First-principles data

Compound; Space group; Case; Theory; Remark; Result; expt.
orthorhombic Mg3Pd5; Pbam, No. 55; -; PW91; -; density of states within about 0.4 eV of the Fermi level 0.307 states/eV per atom; -
trigonal MoW2VS8; P3m1, No. 156; -; rSCAN; -; "density of states within about 0.4 eV of the Fermi level 0.086 states/eV per atom; spin polarisation near the Fermi level -34.74 %; largest spin moment on one atom 0.953 μB"; -
monoclinic Pd2PSb2I; P21, No. 4; constrained to the Pd2PSb2Br lattice; DFT (PBEsol); -; density of states within about 0.4 eV of the Fermi level 0.387 states/eV per atom; -
HfNbTi2O8; Cm; +0.75% biaxial strain in the (001) plane; DFT (PBE); doubtful; density of states within about 0.4 eV of the Fermi level 0.363 states/eV per atom; -
orthorhombic MnP (manganese phosphide); Pnma, No. 62; -; revPBE; -; "density of states within about 0.4 eV of the Fermi level 0.563 states/eV per atom; spin polarisation near the Fermi level -41.76 %; largest spin moment on one atom 1.533 μB"; ordered moment = 1.3 μB (for Mn)
monoclinic Si11C; Pm, No. 6; (001) plane strained biaxially by -0.5%; GFN1-xTB (tight binding); -; "density of states within about 0.4 eV of the Fermi level 0.104 states/eV per atom; energy relative to the unstrained cell 0.590 meV/atom; mean in-plane stress, positive in tension -0.864 GPa"; -
monoclinic NiTi7Si8; Pm, No. 6; (001) plane strained biaxially by -2.25%; r2SCAN meta-GGA; -; density of states within about 0.4 eV of the Fermi level 0.475 states/eV per atom; -
trigonal Al4In2NSb5; P3m1, No. 156; -; DFT (PBEsol); -; density of states within about 0.4 eV of the Fermi level 0.154 states/eV per atom; -